crystal; space group; system; observed; functional; remark; result
SrCaGe (strontium calcium germanide); P4/nmm; (100) slab, 17.1 Å film; -; HISS; -; CBM depth below vacuum 2.44 eV
Nb4Fe2NiPtSn4; I-4; -; -; PBEsol; -; electron band mass 0.81 m0
U₂N₂Te; P3̄m1; neutral U vacancy (VU), 30-atom cell, from the pure elements; -; MACE-MPA-0 (machine-learned potential); -; formation energy 3.12 eV
Nb₃MoCo₄Si₄ (niobium molybdenum cobalt silicide); Pm; -; -; HSE06; -; cell volume per atom 12.8 Å^3/atom
CoSi (cobalt monosilicide); Pnma; (100) slab, 10.6 Å film; CoSi (P213): work function = 4.87 eV (polycrystal); rMS-RPBEl; -; work function 4.86 eV
PtSe₄ (platinum selenide); P2₁/c; atomically thin sheet, 1 layer; -; TM; -; work function 4.91 eV
BaPd₄BiP₂ (barium palladium bismuth phosphide); P4/mmm; neutral Pd vacancy (VPd), 32-atom cell; -; r2SCAN; -; D(E) averaged from about 0.4 eV below to about 0.4 eV above E_F 0.526 states/eV per atom
CoPtNi3Al3; Pm; neutral Al-on-Ni antisite (site 2 of 3), 24-atom cell, from the pure elements; -; OFR2; doubtful: it includes the strain energy of another functional's geometry; formation energy 0.16 eV
MoAlSb (molybdenum aluminum antimonide); -; (100)-oriented film, about 9 Å thick, with Tl for the outermost Al; -; vdW-DF3-opt1; -; work function 4.26 eV
CaSrBa₂Li₄P₄; C2/m; -; -; HSE06; -; computed E_gap 1.46 eV
Li₂LaBiSe₄ (lithium lanthanum bismuth selenide); P2/m; neutral La vacancy (VLa), 32-atom cell, from the pure elements; -; AM05; doubtful: it includes the strain energy of another functional's geometry; formation energy 7.89 eV
IrPdSi₂ (iridium palladium silicide); Pmc2₁; (010) slab, 12.1 Å film; -; r2SCAN; doubtful; work function 4.31 eV
Pd-Cu-Zn-Al compound PdCuZnAl; F4̄3m; (110) slab, 4.2 Å film; -; PBEsol; doubtful: the k-mesh, or the interpolation on it, may be too coarse; work function 4.69 eV
MgCd3S4; P-4m2; -; -; PET-MAD-S 1.6 (machine-learned potential); -; cell volume per atom 24.7 Å^3/atom
In₂Al₃As₂Sb₃; Cm; -; -; r2SCAN; -; "ρ_calc 4.738 g/cm3; mean NN distance 2.561 Å; unit-cell parameter a 14.35 Å; unit cell dimension b 4.356 Å; unit cell dimension c 10.62 Å; cell angle beta (conventional cell) 119.3 deg"
RuCo2PtAl4; R-3m; -; -; PBEsol; without LO-TO splitting; highest-frequency Γ mode without LO–TO splitting 351 1/cm
diyttrium carbide electride(112̄0); -; 8.9 Å film; Y2C (R-3m): work function = 2.9 eV (polycrystal, photoelectron spectroscopy); r2SCAN; -; work function 2.80 eV
Pt3GeBi5; P31m; (10-10) surface, 17.1 Å film; -; PBEsol; -; surface energy per unit area 0.75 J m-2
Sc-Ti-Cu-Al compound ScTiCu₄Al₂; Fddd; neutral Cu vacancy (VCu), 32-atom cell; -; LDA; -; D(E) averaged from about 0.4 eV below to about 0.4 eV above E_F 0.354 states/eV per atom
La-Pd-In compound LaPdIn₄; P2₁/m; Cd substituting for In (CdIn) (6-fold site), 1 in 16; -; PBEsol; -; D(E) averaged from about 0.4 eV below to about 0.4 eV above E_F 0.361 states/eV per atom
La-Mo-Ir compound LaMo₁₁Ir₄; P1; middle pair; -; MACE-MPA-0 (machine-learned potential); doubtful: the cells may differ in a second way, such as a distortion that only some of them made, so their differences needn't come from the stated change; pairwise interaction energy ΔE_int (positive = repulsive) -0.612 eV
SrAgAl₂Si (strontium silver aluminum silicide); Imm2; (100) slab, 4.2 Å film; -; HISS+SOC; doubtful: it includes the strain energy of another functional's geometry; surface energy per unit area 1.00 J m-2
Rh-Pt-Al compound RhPt₄Al₅; P4/m; (110) slab, 9.5 Å film; -; r2SCAN; -; "mean NN distance 2.537 Å; film thickness measured between the outermost atomic centers 8.404 Å; minimum atomic pair distance r_min 2.495 Å"
La-Cu-Al compound La₂Cu₆Al; P3̄m1; -; -; r2SCAN; -; cell volume per atom 17.4 Å^3/atom
Sc₄Si₃ (scandium silicide); I4̄3d; neutral B interstitial defect (Bᵢ), 28-atom cell, Si-rich; -; MS0; doubtful: it includes the strain energy of another functional's geometry; formation energy 1.31 eV
La-Au-Ga compound LaAuGa₂; R3̄m; In substituting for Ga (InGa), 1 in 16; -; PBEsol; -; D(E) averaged from about 0.4 eV below to about 0.4 eV above E_F 0.473 states/eV per atom
Mo₂CoNi₂Si₄ (molybdenum cobalt nickel silicide); P3̄m1; -; -; HSE06; doubtful: it includes the strain energy of another functional's geometry; E_f -0.05 eV/atom
Zr2Co2Au; P4/mbm; (100) surface, 6.9 Å film; -; HSE03; -; work function 3.54 eV
VMoF₆ (vanadium molybdenum fluoride); R3̄; -; -; PBEsol; -; maximum local spin moment 1.853 Bohr magnetons
GaAl₃P₂As₂; P1̄; -; -; PET-OMAD-S (machine-learned potential); -; E_f -0.23 eV/atom
Sc-Zr-Ga compound ScZrGa₄; F4̄3m; Ti substituting for Zr (TiZr), 1 in 4; -; PBEsol; -; energy of substitution 0.69 eV
BaCaZnN₂ (barium calcium zinc nitride); I4mm; -; -; mTASK; doubtful; reciprocal of the direction-averaged inverse hole effective mass 0.876 m0